Sc$_2$Zr$_3$N$_4$ (P-3m1) by SevenNet-0 (machine-learned potential) => wavenumber of the lowest-lying optical phonon at the Brillouin zone centre (negative if imaginary) 67.29 cm-1
Y$_4$Zn$_4$AlPb (P4/m), -0.8% equibiaxial strain in (100) by PET-MAD-S 1.6 (machine-learned potential) => mean atomic volume 22 Å^3/atom
CuSiSbS (R3m) by PBEsol => mean atomic volume 21 Å^3/atom
NbCr2B4 (Immm) by PBEsol => mean atomic volume 9 Å^3/atom
C$_{24}$H$_{28}$N$_2$O$_4$ (C2/c) by r2SCAN+D3(BJ) => unit cell dimension a 25.23 Å, unit-cell parameter b 5.551 Å, c-axis lattice parameter 18.13 Å, ρ$_{calc}$ 1.303 g/cm^3, mean nearest-neighbor separation 1.146 Å, β (conventional cell) 124.9 degrees [experiment: a = 25.558, b = 5.754, c = 18.256 Å (single crystal, 173 K, single-crystal X-ray diffraction, on the paper's own axes)]
GeIBr (C2/m) by r2SCAN+rVV10 => average I-site bond length (first coordination sphere) 2.930 Å
BaYO6I (P312) by SevenNet-0 (machine-learned potential) => formation energy from the elements -2.0 eV atom⁻¹
SiCl$_4$ (I-43m), at 0.5 GPa by r2SCAN+D4 => electron band mass 0.80 m_e
Fe3CoNi4 (P4/mmm) by r²SCAN => net magnetic moment μ 1.6 μB per atom
BaSiP$_2$O$_8$ (C2/m), -2.4% equibiaxial strain in (001) by PBEsol => mean atomic volume 12 Å^3/atom
SnSiFe$_6$Ge$_4$ (P6/mmm) by r²SCAN => net magnetic moment μ 1.0 μB per atom
Cr$_4$GaTe$_4$Se$_4$ (F-43m) by SevenNet-0 (machine-learned potential) => wavenumber of the lowest-lying optical phonon at the Brillouin zone centre (negative if imaginary) 54.79 cm-1
ZnHg$_4$Se$_2$Te$_3$ (I-4m2) by SevenNet-l3i5 (machine-learned potential) (remark: without LO-TO splitting) => highest-frequency Γ mode without LO–TO splitting 165 cm-1
UAu$_2$Sn (R-3m), +0.75% axial strain in the [1-100] direction by PBEsol => mean density of states in a window of roughly ±0.4 eV centred on E$_F$ 1.723 states/eV per atom, largest atomic spin magnetic moment 2.031 μB, E(ε) − E(0) 0.232 meV per atom, stress along the uniaxial loading direction (positive for tension) 0.401 GPa
W$_3$Mo$_3$Ni$_2$ (P4mm), [001]–[110] shear strain: +1.5% by MACE-MPA-0 (machine-learned potential) => E(ε) − E(0) 0.962 meV per atom, shear stress component 1.412 GPa
Pb3Zn2S2Te3 (Imm2) by BEEF-vdW => electron band mass 1.22 m_e
Mo$_2$CuCo$_5$ (Amm2) by MACE-MPA-0 (machine-learned potential) => mean atomic volume 12 Å^3/atom
ScNi2Zn (P4/mmm) by LDA => elastic constant C$_{13}$ 132.9 GPa, elastic constant C$_{33}$ 235.3 GPa, elastic constant C$_{44}$ 72.04 GPa, Hill-averaged Poisson ratio 0.360
Ti3W3Al2C4 (P3m1), -0.8% uniaxial strain along [0001] by MACE-MPA-0 (machine-learned potential) => E(ε) − E(0) 0.854 meV per atom, stress along the uniaxial loading direction (positive for tension) -2.779 GPa
WCo5 (Cmmm), +1.2% biaxial strain in the (001) plane by PBEsol => unit cell dimension a 3.570 Å, unit-cell parameter b 10.63 Å, c-axis lattice parameter 3.483 Å, ρ$_{calc}$ 12.02 g/cm^3, mean nearest-neighbor separation 2.450 Å, minimum first-shell coordination distance d$_{min}$ of Co 2.428 Å
CrV$_2$WN$_4$ (P-6m2), +3% [0001] uniaxial strain, lateral dimensions fixed by r²SCAN => mean density of states in a window of roughly ±0.2 eV centred on E$_F$ 0.591 states/eV per atom, E(ε) − E(0) 20.24 meV per atom, stress along the uniaxial loading direction (positive for tension) 23.96 GPa
CaSnSb$_2$ (I-42d) by HSE06 => calculated E$_g$ (direct) 0.907 eV
WO3 (Pm-3m), at 5 GPa by r²SCAN (remark: doubtful) => electron band mass 0.26 m_e [experiment: WO3 (P21/c) at ambient pressure: electron mass 0.9 m_e (298 K, approximate value)]
UO3 (P212121) by PBEsol => wavenumber of the lowest-lying optical phonon at the Brillouin zone centre (negative if imaginary) 64.71 cm-1, average high-frequency dielectric constant 6.843, zero-frequency electronic refractive index (directional average) 2.616